{"formula": "Sn3ZnO4", "sg": "R3m, no. 160", "case": "pressure: 2 GPa", "xc": "rev-vdW-DF2", "atomic volume [A^3/atom]": 16.4}
{"formula": "SrPbTi2O6", "sg": "P4/mmm, no. 123", "xc": "r2SCAN", "atomic volume [A^3/atom]": 12.1}
{"formula": "ordered PbS0.25Se0.75", "sg": "Pm, no. 6", "case": "pressure: 6 GPa", "xc": "rev-vdW-DF2", "atomic volume [A^3/atom]": 25.0}
{"formula": "Mo2N", "sg": "I41/amd", "case": "+3% biaxial strain in the (001) plane", "xc": "PET-OMAD-S (machine-learned potential)", "atomic volume [A^3/atom]": 12.2, "lab value": "unstrained Mo2N (I41/amd): volume 11.76 Å³/atom (diffraction)"}
{"formula": "ordered Ta0.25Nb0.75O2", "sg": "Cmmm, no. 65", "case": "+1% (001) biaxial strain", "xc": "PBEsol", "atomic volume [A^3/atom]": 11.8}
{"formula": "ordered Ga1.5Al0.5BN3", "sg": "Cm, no. 8", "xc": "rev-vdW-DF2", "atomic volume [A^3/atom]": 12.9}
{"formula": "Zn2GeO4", "sg": "I-42d, no. 122", "xc": "PBEsol", "atomic volume [A^3/atom]": 12.1, "lab value": "Zn2GeO4 (R-3): volume 13.41 Å³/atom (diffraction)"}
{"formula": "Al3NPAs", "sg": "P3m1, no. 156", "xc": "PET-OMAD-S (machine-learned potential)", "atomic volume [A^3/atom]": 17.5}
{"formula": "NbAg", "sg": "Cmmm, no. 65", "xc": "PBEsol", "atomic volume [A^3/atom]": 16.9}
{"formula": "ordered InSe0.5S0.5", "sg": "R3m, no. 160", "xc": "PET-OMat-S+D3(BJ) (machine-learned potential)", "atomic volume [A^3/atom]": 27.7}
{"formula": "Co3Pd", "sg": "P-3m1", "xc": "EAM (force field)", "atomic volume [A^3/atom]": 12.2}
{"formula": "SrZn2Ge2", "sg": "I4/mmm, no. 139", "xc": "r2SCAN", "atomic volume [A^3/atom]": 20.3}
{"formula": "Fe3PtNi3", "sg": "R3m, no. 160", "case": "-2.4% (0001) biaxial strain", "xc": "EAM (force field)", "atomic volume [A^3/atom]": 11.3}
{"formula": "GaSb", "case": "[001] axis strained uniaxially by +0.8%", "xc": "PBE+D3", "atomic volume [A^3/atom]": 29.5}
{"formula": "ordered In0.75Ga0.25P0.5As0.5", "sg": "Pmm2, no. 25", "xc": "LAK", "atomic volume [A^3/atom]": 26.7}
{"formula": "alpha-WSi2", "xc": "MACE-MPA-0 (machine-learned potential)", "atomic volume [A^3/atom]": 13.5, "lab value": "volume 13.48 Å³/atom (diffraction)"}
{"formula": "Au3Bi3In2Sn", "sg": "P3m1, no. 156", "case": "+3% (0001) biaxial strain", "xc": "PET-OMAD-S (machine-learned potential)", "atomic volume [A^3/atom]": 26.4}
{"formula": "L12 Ag3In", "xc": "PET-OMAD-S (machine-learned potential)", "atomic volume [A^3/atom]": 17.8, "lab value": "volume 17.79 Å³/atom (diffraction)"}
{"formula": "PdPtSe2", "sg": "R3m, no. 160", "xc": "r²SCAN+rVV10", "atomic volume [A^3/atom]": 19.6}
{"formula": "CoPdSi2", "sg": "P21, no. 4", "case": "+2% (100) biaxial strain", "xc": "PBEsol", "atomic volume [A^3/atom]": 12.4}
{"formula": "Na6Se5O", "sg": "P3, no. 143", "xc": "MACE-MPA-0 (machine-learned potential)", "remark": "doubtful", "atomic volume [A^3/atom]": 25.6}
{"formula": "Hf5AlSiC3", "sg": "R3m, no. 160", "xc": "PBEsol", "atomic volume [A^3/atom]": 15.0}
{"formula": "BaPbPI", "sg": "Pmm2", "xc": "PBE", "atomic volume [A^3/atom]": 49.1}
{"formula": "Cu2GaVSe4", "sg": "I-4, no. 82", "xc": "PET-OMat-S (machine-learned potential)", "atomic volume [A^3/atom]": 22.5}
{"formula": "Ga3Y2Sb5", "sg": "Imm2, no. 44", "xc": "PET-MAD-S 1.6 (machine-learned potential)", "remark": "doubtful: it relaxed to a cell whose proportions differ from the given one's by over 8%", "atomic volume [A^3/atom]": 30.7}
{"formula": "ordered PbGe2.5Si2.5", "sg": "P3m1, no. 156", "case": "-0.8% (0001) biaxial strain", "xc": "r2SCAN", "atomic volume [A^3/atom]": 24.0}
{"formula": "Ba2SrTi3O9", "sg": "Cm, no. 8", "xc": "PBE", "atomic volume [A^3/atom]": 13.0}
{"formula": "Na3SbSeS3", "sg": "R3m, no. 160", "xc": "r2SCAN", "atomic volume [A^3/atom]": 24.0}
{"formula": "Pb2SbNbO6", "sg": "Amm2, no. 38", "case": "+2% (010) biaxial strain", "xc": "MACE-MPA-0 (machine-learned potential)", "atomic volume [A^3/atom]": 20.4}
{"formula": "WGeSi2O8", "sg": "P3, no. 143", "xc": "PBE", "atomic volume [A^3/atom]": 18.5}
{"formula": "Mo", "sg": "Im-3m", "case": "+2.4% uniaxial strain along [111]", "xc": "EAM (force field)", "atomic volume [A^3/atom]": 15.8, "lab value": "unstrained Mo (Im-3m): volume 15.57 Å³/atom (diffraction)"}
{"formula": "WMo2", "sg": "P-3m1, no. 164", "case": "-1% (0001) biaxial strain", "xc": "PBEsol", "atomic volume [A^3/atom]": 15.3}